crystal & space group & theory & volume [Å³/atom] & measured \\
\hline
Co2B & I4/mcm & HSE06+D3 & 8.7 & volume = 8.85 Å³/atom (diffraction) \\
D024 TiPd$_3$ & P6$_3$/mmc, hexagonal & vdW-DF2 & 16.4 & TiPd3 (Pm-3m): volume = 13.94 Å³/atom (diffraction) \\